At the DFT (r2SCAN) level, CdLu₂O₆Si in No. 148 shows a computed smallest valence-to-conduction band gap at the same k-point of 4.340 eV.

According to hybrid DFT (HSE06), Co₂GaY₂ in No. 71 has an atomic volume of 18.2 Å³/atom.

According to DFT (PBEsol), W4CuGa in I422 has an atomic volume of 14.6 Å³/atom.

According to DFT (LDA), CuHfNiRh in No. 47 (under biaxial strain of -1.6% in the (001) plane) has a computed band gap of 0.00 eV.

At the AM05 level, GaLiPbZn₂ in No. 119 shows an atomic volume of 21.1 Å³/atom.

At the SOGGA level, Ca₃N₂ in No. 164 (under biaxial strain of -1.2% in the (101̄0) plane) (remark: without LO-TO splitting) shows a maximum zone-center phonon frequency (no LO-TO splitting) of 412 cm^-1.

At the r²SCAN+D3(BJ) level, S₄Se₂Ti₃ in No. 156 shows a theoretical density of 3.972 g/cm3, an average nearest-neighbor distance of 2.442 angstrom, a unit cell dimension a of 3.441 angstrom, a c-axis length of 17.52 angstrom and a mean distance between the titanium site and the 6 closest atoms of 2.459 angstrom.

According to DFT (PBEsol), Cl₆Cs₂LiSc in No. 164 has a static dielectric constant of 8.9.

According to DFT (r2SCAN), Cu₂IrPt in No. 99 has a phonon-limited in-plane resistivity ρab at 300 K of 15.38 μΩ cm, a c-axis ρe-ph at 300 K of 23.43 μΩ cm, an electron-phonon coupling strength λ of 0.434 and an electronic mean free path ℓ at 300 K of 5.621 nm.

According to DFT (LDA), ClCsI₆ in No. 166 has a bulk elastic modulus of 15 GPa.

According to rev-vdW-DF2, IrIn2 in P-62m has a mean density of states in a window of roughly ±0.2 eV centred on EF of 0.388 states/eV per atom.

According to PET-OMat-S (machine-learned potential), VRe2 in I4/mmm has an atomic volume of 14.4 Å³/atom.

According to hybrid DFT (HSE06), Pt2Ni4AlGe5 in I4/mmm has a computed band gap of 0.00 eV.

At the PET-MAD-S 1.6+D3(BJ) (machine-learned potential) level, CdAt2 in P42/nmc shows an atomic volume of 42.6 Å³/atom.

At the PET-OMat-S (machine-learned potential) level, FeTe in No. 194 shows an atomic volume of 19.1 Å³/atom. Experiment gives FeTe (P63/mmc) a volume of 17.67 Å³/atom (diffraction).

At the BEEF-vdW level, WCu2 in I4/mmm shows a formation energy per atom of 0.28 eV atom⁻¹.